Q: What does PET-OMat-S (machine-learned potential) give for IrPd2Zn5 (space group I4/mmm)?
A: The volume per atom is 14.4 A^3/atom.

Q: What does r2SCAN give for ordered Cd0.5Hg0.5Te (space group Fdd2)?
A: The volume per atom is 35.4 A^3/atom.

Q: What does r2SCAN give for Mg4S2SeSnTe2 (space group Pm)?
A: The volume per atom is 22.9 A^3/atom.

Q: What does MACE-MPA-0 (machine-learned potential) give for CrMo2NPd (space group P4/mmm)?
A: The volume per atom is 13.2 A^3/atom.

Q: What does PET-OMAD-S (machine-learned potential) give for MgO6Ta2 (space group C2/m)?
A: The volume per atom is 12.3 A^3/atom.
Experiment gives MgO6Ta2 (P42/mnm) a volume of 11.38 Å³/atom (diffraction).

Q: What does rVV10 give for BiIn3S6Sb2 (space group Cm)?
A: The volume per atom is 27.1 A^3/atom.

Q: What does EAM (force field) give for ZrTi2Co3Cu6 (space group Fmmm) (remark: doubtful: it relaxed to a cell whose proportions differ from the given one's by over 8%)?
A: The volume per atom is 13.1 A^3/atom.

Task: estimate the r2SCAN result for Hf5N8Sc2Zr (space group I4/mmm).
Answer: volume per atom 11.5 A^3/atom

Task: estimate the r2SCAN result for SbSeTi (space group Immm).
Answer: volume per atom 21.2 A^3/atom

Q: What does PBEsol give for Al4CuNiRu2 (space group Pmmm)?
A: The volume per atom is 12.8 A^3/atom.

Task: estimate the PBEsol result for F6GaV (space group P-1).
Answer: volume per atom 12.1 A^3/atom

Task: estimate the EAM (force field) result for inverse Heusler AlCoFe2.
Answer: volume per atom 12.3 A^3/atom

Task: estimate the HSE06 result for BaCaNSbZn (space group P21/m).
Answer: volume per atom 25.3 A^3/atom

Task: estimate the PBEsol result for B3Hf3N2Zr3 (space group Cm).
Answer: volume per atom 14.1 A^3/atom

Q: What does r2SCAN give for ClF4Ge2IK2 (space group Pm)?
A: The volume per atom is 25.6 A^3/atom.

Q: What does PBEsol give for HfV8MoW2 (space group P3m1)?
A: The volume per atom is 14.3 A^3/atom.

Q: What does PET-OMat-S (machine-learned potential) give for ZrNbMo2Cr4C4 (space group I4mm)?
A: The volume per atom is 11.6 A^3/atom.

Q: What does HSE06 give for Ga2Ge2O7 (space group C2/m)?
A: The volume per atom is 11.3 A^3/atom.

Task: estimate the r2SCAN result for LaZrSi (space group P4/nmm).
Answer: volume per atom 25.1 A^3/atom

Task: estimate the r2SCAN result for Li2O3Si (space group Cmc21).
Answer: volume per atom 9.7 A^3/atom
Experimentally, it has a volume of 9.83 Å³/atom (298 K, diffraction).

Q: What does PET-MAD-S 1.6 (machine-learned potential) give for Pd8Sc (space group C2/m)?
A: The volume per atom is 15.3 A^3/atom.

Q: What does r2SCAN give for NaCu4S4 (space group P-3m1)?
A: The volume per atom is 16.7 A^3/atom.

Q: What does PBEsol give for CuSb3Ta2 (space group P-4m2)?
A: The volume per atom is 19.2 A^3/atom.

Q: What does SevenNet-l3i5 (machine-learned potential) give for Ba3In8Pt4Sr (space group Cm)?
A: The volume per atom is 27.4 A^3/atom.